GGA-PBEsol predicts that AlBN2 [P-4m2] (+4.5% biaxial strain in the (001) plane) has a length of lattice vector a of 2.922 Å, a unit cell dimension c of 3.994 Å, a density ρ of 3.205 g/cm^3, an average nearest-neighbor distance of 1.730 Å, a minimum first-shell coordination distance d_min of B of 1.686 Å and a longest B–neighbour distance in the first coordination sphere of 1.686 Å. GGA-PBEsol predicts that C15 TaV2 [No. 227] has a length of lattice vector a of 7.051 Å, a density ρ of 10.72 g/cm^3, an average nearest-neighbor distance of 2.636 Å, a minimum first-shell coordination distance d_min of V of 2.493 Å and a longest V–neighbour distance in the first coordination sphere of 2.493 Å. Experiment gives it a = 7.16 Å (MgCu2 type, neutron diffraction). PET-OMAD-S+D3(BJ) (machine-learned potential) gives BaMg2Sb2 [No. 164] (biaxially strained by +0.8% in the (0001) plane) an average lattice thermal conductivity at 300 K of 6.363 W/m·K, a lattice thermal conductivity perpendicular to the c axis at 300 K of 6.295 W/m·K, a c-axis lattice thermal conductivity at 300 K of 6.499 W/m·K and an isotopically pure lattice thermal conductivity κ_pure at 300 K, averaged over x, y and z of 6.470 W/m·K. RPBE predicts that In [No. 139] has a C44 of 6.13 GPa, a direction-averaged ω_p of 9.840 eV, a Drude ħω_p (ab-plane component) of 9.892 eV, a Drude plasma energy ħω_p along the c axis of 9.735 eV, a direction-averaged resistivity scaling figure of merit (ρ_0λ) of 7.634 10⁻¹⁶ Ω m² and a ρλ perpendicular to the c-axis of 7.522 10⁻¹⁶ Ω m². Experiment gives it a C44 of 6.55 GPa (single crystal, 293 K) and a plasma energy of 10.9 eV (unrestricted Drude plus two-Lorentz fit). r2SCAN meta-GGA predicts that antifluorite Li2Te has a conduction-band effective mass of 0.35 m_e. GGA-PBEsol gives beta-LiAl [No. 227] a length of lattice vector a of 6.320 Å, a density ρ of 1.785 g/cm^3, an average nearest-neighbor distance of 2.736 Å, a minimum first-shell coordination distance d_min of Al of 2.736 Å and a longest Al–neighbour distance in the first coordination sphere of 2.736 Å. When it is measured, a = 6.37 Å (NaTl type, 300 K) and the density is 1.725 g/cm³ (δ, cubic). GGA-PBE predicts that Al2AsP [No. 156] has a ΔE_f of -0.55 eV/atom. optB88-vdW predicts that LiPdIn2 [No. 225] has an atomic volume of 18.6 Å3/atom. GGA-PBEsol predicts that cubic BN has a calculated min. direct gap of 8.800 eV. When BN (hexagonal (layered), P63/mmc) is measured, the smallest direct gap is 6.42 eV (film, 300 K, photocurrent excitation spectroscopy). HSEsol predicts that Zn2STe [No. 115] (biaxially strained by +3% in the (001) plane) has a calculated VBM–CBM gap of 1.86 eV. In experiments on unstrained ZnS0.5Te0.5 (alloy), the band gap is 2.36 eV. GGA-PBEsol gives ZrTaC2 [No. 123] (periodic 1/1 multilayer) a phonon-limited resistivity along the c axis at 300 K of 14.00 micro-ohm cm, an electron-phonon coupling constant λ of 0.578 and an electron mean free path (EMFP) at 300 K of 6.442 nm. PET-OMAD-S (machine-learned potential) predicts that AgAl [No. 164] has an atomic volume of 16.3 Å3/atom. In experiments on AgAl (R-3m), the volume is 17.18 Å³/atom (diffraction).